Calculated properties

Cu3ZnAl2 (space group Imma)
functional: AM05
theoretical Eg: 0.00 eV

beryllium selenide (space group P63/mmc, hexagonal), under an applied pressure of 8 GPa
functional: HSE06
electron effective mass: 0.38 m_0

CdMn3O4 (space group R-3m, rhombohedral)
functional: HSE06
theoretical Eg: 2.30 eV

Bi2Ga2Au5Pd (space group P3m1, trigonal)
functional: PBEsol
theoretical Eg: 0.00 eV

NaLiCoS2 (space group Cm)
functional: HSE06
formation enthalpy: -1.19 eV atom⁻¹

Si2H2Cl4 (space group P21/c), +1.5% uniaxial strain along [001]
functional: MS-PBEl
remark: doubtful
electron effective mass: 2.03 m_0

NaAlW2O8 (space group P-3m1), on the lattice of InAlW2O8
functional: r²SCAN
median optical excitation energy: 8.682 eV

zirconium silicon sulfide (space group P4/nmm, tetragonal), ε_biax = -3% in the (110) plane, all other strains zero
functional: PBEsol
remark: without LO-TO splitting
top zone-centre optical mode: 439 1/cm
experimental value: unstrained ZrSiS (tetragonal PbFCl-type, P4/nmm): highest zone-centre phonon 347 cm⁻¹ (single crystal, 300 K, Raman spectroscopy)